| compound | space group | system | measured | functional | remark | result |
|---|---|---|---|---|---|---|
| In3GaP4 | Amm2 | -0.75% biaxial strain in the (001) plane | - | PBEsol | - | cell volume per atom 24 A^3/atom |
| beta-MoB2 | R-3m | - | - | PBEsol | - | ρ0λ along c 6.622 10⁻¹⁶ Ω m² |
| ScTlS2 | P63/mmc | - | - | PBEsol | without LO-TO splitting | highest phonon wavenumber at q = 0 (without LO–TO splitting) 360 cm^-1 |
| HgZnSiTe4 | I-4 | - | - | PBE | - | elastic constant C33 35.43 GPa; elastic constant C44 20.56 GPa |
| zirconium titanate (ZrTiO₄) | I4̄m2 | ε_biax = -1% in the (001) plane | - | LDA | doubtful | frequency of the lowest Γ-point optical mode (negative values denote imaginary frequencies) 33.60 cm^-1 |
| SbFeO₃ | R3m | - | - | r2SCAN | - | formation energy -1.5 eV/atom |
| Ga₄AlAs₅ | Cm | ε = +2% along [010], all other strain components zero | - | PW91 | doubtful: the gap is so narrow that the bands may be inverted | reciprocal of the direction-averaged inverse hole effective mass 0.086 mₑ |
| Nb2Mo2S5Se3 | - | sheet, +1% biaxial strain in its plane | - | r2SCAN+rVV10 | - | calculated Eg 0.0 eV |
| tantalum(V) oxide (Ta₂O₅) | Pmm2 | ε_biax = +1% in the (001) plane | unstrained Ta2O5 (Pmmm): volume 12.73 Å³/atom (diffraction) | SevenNet-0 (machine-learned potential) | doubtful | cell volume per atom 13 A^3/atom |
| Mg₄ZnCdO₆ | Pm | ε_biax = +0.5% in the (001) plane | - | PBE | - | electron band mass 0.28 mₑ |
| AlInGa6P2As6 | Cm | +0.75% shear strain between [100] and [010] | - | GFN1-xTB (tight binding) | - | E_strain 0.105 meV per atom; stress in shear 0.208 GPa |
| siderite (FeCO3) | R-3c | +1.6% biaxial strain in the (0001) plane, other dimensions held | - | PBEsol | - | magnetic moment per atom 0.8 μ_B/atom |